First-principles data

When Fr2MgF4 [I4/mmm] is calculated with r2SCAN meta-GGA, the CBM effective mass is 0.37 m_e. We ran r2SCAN meta-GGA on a neutral La-on-Na antisite (site 2 of 2) in KNa2LaCl6 [R3] (30-atom cell, from the pure elements) and found that its formation energy is 1.5 eV. When a substitutional Sr impurity at the La site (Sr_La) (next to 4 Al and 7 Ga) in La3Ga3Al [P-1, triclinic] (1 out of 12) is calculated with HSE06 hybrid DFT, the electronic density of states near the Fermi level (within about 0.4 eV) is 0.574 states/eV per atom. We ran r2SCAN meta-GGA on a two-dimensional (2D) nanosheet of B7N4P3 [Cm, monoclinic] (1-layer) and found that its EA is 2.9 eV. We ran CAM-B3LYP on a substitutional Au impurity at the Ni site (Au_Ni) (4-fold site) in NiTeO2 [P1, triclinic] (1 out of 8) and found that its calculated widest band gap in the vicinity of the Fermi level is 3.256 eV, its calculated E_LUMO − E_HOMO is 3.256 eV, its M_tot per cell is 1 μB and its largest local magnetic moment (spin contribution) is 1.637 μB. We ran PET-OMat-S (machine-learned potential) on a substitutional Li impurity at the Al site (Li_Al) in B2 ruthenium aluminide (1 out of 16) and found that its substitution energy E_sub is 2.3 eV. When a neutral Sb-on-Zr antisite in Hf2Zr3Sb3 [P63/mcm] (32-atom cell) is calculated with r2SCAN meta-GGA, the electronic density of states near the Fermi level (within about 0.4 eV) is 0.581 states/eV per atom. When Pt3Ag2Cu2 [P-1, triclinic] is calculated with DFT (PBEsol), the calculated E_gap is 0.0 eV. In experiments on MnSe (P63mc), the volume is 24.70 Å³/atom (diffraction). When manganese selenide [P63/mmc, hexagonal] is calculated with PET-OMat-S (machine-learned potential) (remark: not the ground state), the average volume per atom is 19 Å³/atom. We ran PET-OMat-S (machine-learned potential) on NiCu2Al3 [P4/mmm, tetragonal] and found that its GH is 41.38 GPa, its E_Hill is 112.4 GPa, its C11 is 148.3 GPa, its C12 is 125.2 GPa, its C13 is 123.0 GPa and its C33 is 152.0 GPa. When a substitutional Ni impurity at the Zn site (Ni_Zn) in chalcopyrite-type zinc germanium phosphide (1 out of 8) is calculated with r2SCAN meta-GGA, the unit-cell edge length a is 5.429 angstrom, the c is 10.67 angstrom, the average bond length at the dopant site (4 nearest neighbors) is 2.219 angstrom and the relative change in volume per atom is -1.271 %. When SrAgO2 [C2/m] is calculated with TASK, the calculated minimum direct energy gap is 1.063 eV. When sodium tetraiodoaluminate (100) [I-4, tetragonal] (film 7.1 angstroms in thickness) is calculated with HISS+SOC, the calculated minimum direct energy gap is 5.439 eV. We ran HSE06 hybrid DFT on a substitutional Sn impurity at the Ni site (Sn_Ni) in B20 nickel monosilicide (1 out of 16) and found that its electronic density of states near the Fermi level (within about 0.4 eV) is 0.231 states/eV per atom. When VW2GeSi5 [Fmm2, orthorhombic] is calculated with DFT (PBEsol), the Debye temperature derived from elastic moduli is 607.0 K. When a two-dimensional (2D) nanosheet of Ta2Mo3S10 is calculated with HSE06 hybrid DFT, the WF is 6.1 eV.